{"compound": "triclinic disodium molybdate (Na2MoO4)", "space_group": "P-1, No. 2", "method": "r²SCAN", "theoretical energy gap [eV]": 4.92, "experiment": "Na2MoO4 (Fd-3m): optical gap = 4.57 eV (absorption edge from [F(R)hv]^2 plot, UV-Vis diffuse reflectance)"}
{"compound": "beta-manganous sulfide", "method": "HSE06", "theoretical energy gap [eV]": 3.50}
{"compound": "monoclinic TaHfLuO6", "space_group": "Pc, No. 7", "method": "HSE06", "theoretical energy gap [eV]": 5.02}
{"compound": "Y5ZrN6", "space_group": "C2/m", "method": "r²SCAN", "theoretical energy gap [eV]": 0.00}
{"compound": "SrTiN2", "space_group": "P4/nmm", "method": "HSE06", "theoretical energy gap [eV]": 1.96, "experiment": "band gap = 1.63 eV (polycrystal, optical absorption edge)"}
{"compound": "NaTaN2", "space_group": "R-3m", "method": "HSE06", "theoretical energy gap [eV]": 2.25}
{"compound": "tetragonal WTaCuO6", "space_group": "P-421m, No. 113", "method": "HSE06", "theoretical energy gap [eV]": 2.54}
{"compound": "monoclinic RuAlO4", "space_group": "P21/c, No. 14", "method": "r²SCAN", "theoretical energy gap [eV]": 0.53}